First-principles data

DFT-PBE predicts that TaVO₄ (Cmmm) has a V/N of 11.3 Å³ per atom.
DFT-PBEsol gives a neutral Ge vacancy (site 6 of 6) in Ge₃Si (P3m1) (32-atom cell, Ge-rich) (remark: doubtful) a ΔE_f of 2.18 eV.
DFT-PBE gives a neutral Si vacancy (site 1 of 11) in Ge5Si11 (Pm) (32-atom cell, Si-rich) (remark: doubtful: it includes the strain energy of another functional's geometry) a ΔE_f of 2.06 eV.
DFT-PBEsol gives the (010) surface of TiAl2 (Cmmm) (12.1 Å film) a mean NN distance of 2.707 angstrom, a vertical distance between the film's topmost and bottommost nuclei of 10.25 angstrom and a shortest interatomic distance of 2.662 angstrom.
vdW-DF-C09 gives Pb₅SSe₂Te₂ (R3m) (remark: doubtful: it includes the strain energy of another functional's geometry) a formation energy of -0.55 eV per atom.
DFT-PBE gives GaAlNAs (R3m) a V/N of 16.6 Å³ per atom.
DFT (LDA) gives TaMo3S6Te2 (P-6m2) a density of electronic states g(E) within roughly 0.4 eV on either side of the Fermi level of 0.235 states/eV per atom.
MACE-MPA-0 (machine-learned potential) predicts that TiFe (Pm-3m) has a formation energy of -0.41 eV per atom. In the lab, it shows a formation enthalpy of -45 kJ/mol (at 298 K, by solution calorimetry).
AM05 gives a Sn dopant on an Al site in Ga₂AlAs₂Sb (P3m1) (1 in 4) (remark: doubtful: it includes the strain energy of another functional's geometry) a ΔE_sub of 1.00 eV.
WC predicts that MgGe₃O₄ (P2₁/m) has a CBM effective mass of 0.42 m_0.
DFT-PBEsol gives zinc-blende GeC (F-43m) (remark: doubtful: it includes the strain energy of another functional's geometry) a ΔH_mix from the Fd3̄m end members C and Ge of 466.8 meV atom⁻¹.
DFT-PBE predicts that CdHgTe2 (R3m) has a unit cell dimension a of 4.687 angstrom, a unit cell dimension c of 22.91 angstrom, a ρ of 6.496 g/cm^3, a mean NN distance of 2.864 angstrom and a shortest interatomic distance of 2.860 angstrom.